tetragonal Ag2ZnIn (I4/mmm), copper incorporated on the silver sublattice, 1 in 16 by PET-OMat-S (machine-learned potential) -> substitutional energy 0.22 eV
monoclinic scandium tantalate (P21), (001) surface plane, 10.3 Å film by MACE-MPA-0 (machine-learned potential) -> surface energy per unit area 1.55 J m-2
tetragonal Ba2CoN2 (I4/mmm), (001) surface plane, 19.0 Å film by HSE06 -> maximum spin magnetic moment on a single atom 0.935 μB
tetragonal Sc2BiO (P4/nmm), neutral oxygen interstitial, 32-atom cell by LDA -> N(E) within ~0.4 eV of E_F 0.417 states/eV per atom
tetragonal ZrGaAl2 (I4/mmm), neutral gallium on the aluminum site, 36-atom cell, from the pure elements by PBEsol+SOC -> ΔE_f -0.08 eV
Co2GeSi (R3), Sb substituting for Ge (site 2 of 2), 1 in 8 by HSE06 (remark: doubtful: it includes the strain energy of another functional's geometry) -> substitutional energy 1.33 eV
rhombohedral Mg4RhPd2Au (R-3m), (11-20) surface plane, 4.5 Å film by r2SCAN (remark: doubtful) -> N(E) within ~0.2 eV of E_F 0.161 states/eV per atom
rhombohedral Sn2Si7C (R3m), (11-20) surface plane, 5.8 Å film by PBEsol -> vacuum work function 4.75 eV
cubic calcium pyroniobate (Fd-3m), carbon incorporated on the oxygen sublattice (next to 4 Ca), 1 in 28 by PBEsol -> substitutional energy 9.33 eV
Ag3CuCo2Sn2 (R-3m), neutral Sn vacancy, 32-atom cell by HISS -> N(E) within ~0.4 eV of E_F 0.216 states/eV per atom, electron spin polarization in an energy window around E_F -4.65 %, maximum spin magnetic moment on a single atom 1.976 μB
rhombohedral PbBi2S4 (R-3m), sheet, 1 layer by rVV10 -> cleavage energy E_cl 0.37 J m-2
monoclinic RaBiO2I (C2/c), fluorine incorporated on the oxygen sublattice, 1 in 12 by HSE06 (remark: doubtful: a label or description may not fit the structure that was computed) -> average nearest-neighbor distance at the 2-coordinate dopant site 2.511 Å
Hf2ZnN (R-3m) by PBEsol -> cell volume per atom 15.1 Å3/atom
Hf4Co7Ge6 (Im-3m), Ti substituting for Hf, 1 in 8 by vdW-DF-cx (remark: doubtful: it includes the strain energy of another functional's geometry) -> substitutional energy 0.40 eV
tetragonal TaV2Ga (P4/mmm), silicon incorporated on the gallium sublattice, 1 in 8 by r2SCAN -> N(E) within ~0.4 eV of E_F 0.795 states/eV per atom
GaS (Amm2) by rev-vdW-DF2 -> calculated energy band gap 1.49 eV [observed: GaS (P63/mmc): band gap 2.5 eV]
rhombohedral LiLa2FeO6 (R-3), rhenium incorporated on the iron sublattice, 1 in 4 by PBEsol (remark: not the ground state) -> total magnetic moment per cell 7 μB, maximum spin magnetic moment on a single atom 1.851 μB
tetragonal Mn3Si4 (I4/mmm), zinc incorporated on the silicon sublattice (next to 8 Mn and 6 Si), 1 in 20 by r2SCAN (remark: doubtful: the cells may be in different spin or electronic states, so their differences needn't come from the stated change) -> substitutional energy 0.53 eV
monoclinic Cu2HfSe3 (P21/m) by MACE-MPA-0+D3(BJ) (machine-learned potential) -> min. optical phonon freq. at Γ (imag. as negative) 42.57 cm⁻¹
triclinic Zn4Si3GeO12 (P-1) by MACE-MPA-0 (machine-learned potential) -> shear sound speed (polycrystalline) 4.572 km s⁻¹, Debye characteristic temperature from elastic data 731.6 K
rhombohedral La2YGa6 (R-3m) by AM05 (remark: doubtful: it includes the strain energy of another functional's geometry) -> formation enthalpy -0.70 eV atom⁻¹
monoclinic Mg2OsRuO8 (P2) by vdW-DF2 -> calculated energy band gap 0.00 eV
Th2Zn17-type Y2Co17, neutral yttrium vacancy defect, 38-atom cell, Co-rich by r2SCAN -> ΔE_f 3.34 eV
rhombohedral Mn2FeMoO6 (R3), chlorine incorporated on the oxygen sublattice (site 1 of 2), 1 in 24 by PBEsol (remark: doubtful) -> N(E) within ~0.4 eV of E_F 0.577 states/eV per atom, electron spin polarization in an energy window around E_F -36.39 %, total magnetic moment per cell 40.43 μB, maximum spin magnetic moment on a single atom 3.664 μB
monoclinic Ba2Sc2Au2TeSe5 (Pm) by HSE06 (remark: doubtful: the cell and its end members may not have kept one structure) -> mixing enthalpy with respect to P21/m BaScAuTe3 and P21/m BaScAuSe3 34.44 meV atom⁻¹
Cs3CdBr5 (I4/mcm) by r2SCAN -> unit-cell parameter a 9.630 Å, unit cell dimension c 15.99 Å [observed: a = 9.563, c = 15.862 Å (diffraction)]
Y5RuAg4, (101) film, about 10 Å thick (on the ordered crystal's own axes), with Au for the outermost Ag by rev-vdW-DF2 -> vacuum work function 3.70 eV
Ca2RhAgN (P4/mmm) by MACE-MPA-0 (machine-learned potential) -> VRH shear modulus G 33.72 GPa, E_VRH 87.10 GPa, C11 105.2 GPa, C12 22.58 GPa, C13 51.20 GPa, C33 227.1 GPa
tetragonal Sc2ZrPd3 (P4/mmm), neutral zirconium vacancy defect, 24-atom cell, from the pure elements by r2SCAN (remark: doubtful) -> ΔE_f 1.77 eV
monoclinic CuVO3 (Cm), (010) surface plane, 11.0 Å film by HSE06 -> EA 4.58 eV
hexagonal La3RhIn3Sn2 (P-62m), (10-10) surface plane, 6.6 Å film by HSE06 -> vacuum work function 3.55 eV
rhombohedral In4AlPSb4 (R3m), neutral antimony vacancy defect (site 3 of 4), 30-atom cell by LDA -> N(E) within ~0.4 eV of E_F 0.158 states/eV per atom